D03 Fe3Al, (001) biaxial strain, ε = +1% by r²SCAN → lowest zone-center optical phonon frequency (negative if imaginary) 176.1 cm^-1
wurtzite GaN (P63mc), +1% biaxial strain in the (11-20) plane by DD-r2SCANH → theoretical band gap 3.50 eV; vs experiment: unstrained GaN (wurtzite, P63mc): band gap = 3.4 eV (optical)
HfZrVN3 (P-6m2) by vdW-DF3-opt1 (remark: doubtful: it includes the strain energy of another functional's geometry) → E_form -1.63 eV/atom
MgTiRhAl (F-43m) by PET-OMAD-S (machine-learned potential) → bulk modulus B 131 GPa
chalcostibite CuSbS2 by PET-OMat-S+D3(BJ) (machine-learned potential) → lowest zone-center optical phonon frequency (negative if imaginary) 29.94 cm^-1
Mg2Hg2S3Se (R3m) by PET-OMat-S (machine-learned potential) → E_form -0.75 eV/atom
Cs2SeF2Br3Cl (Fmm2) by rMS-RPBEl → V/N 39.2 Å³/atom
GaAlIn2PAs3 (Pmm2) by WC → theoretical band gap 0.41 eV
SiGe4C (P3m1), uniaxial strain ∥ [1-100]: +2.25%, transverse dimensions constant by GGA-PBEsol → mean density of states in a window of roughly ±0.2 eV centred on EF 0.090 states/eV per atom, energy relative to the unstrained structure 4.405 meV atom⁻¹, uniaxial stress (+ tensile, − compressive) 3.309 GPa
Ba3SSe2 (Immm) by PET-OMAD-S (machine-learned potential) → V/N 34.2 Å³/atom
Ti2TaMoNb2C6 (C2) by PET-MAD-S 1.6 (machine-learned potential) → lowest zone-center optical phonon frequency (negative if imaginary) 88.85 cm^-1
Ca2Rh3As (R-3m) by r2SCAN+D3(BJ) → E_form -0.77 eV/atom
AlSF (P3m1) by PET-MAD-S 1.6+D3(BJ) (machine-learned potential) → maximum zone-centre vibrational frequency of the computational cell 824.5 cm^-1
scheelite ScVO4 by PET-OMat-S (machine-learned potential) → maximum zone-centre vibrational frequency of the computational cell 792.6 cm^-1
TiMoSi2 (Immm) by MACE-MPA-0 (machine-learned potential) → V/N 14.3 Å³/atom
Ca4Si2Se7S (Pm) by r2SCAN+D4 → theoretical band gap 2.85 eV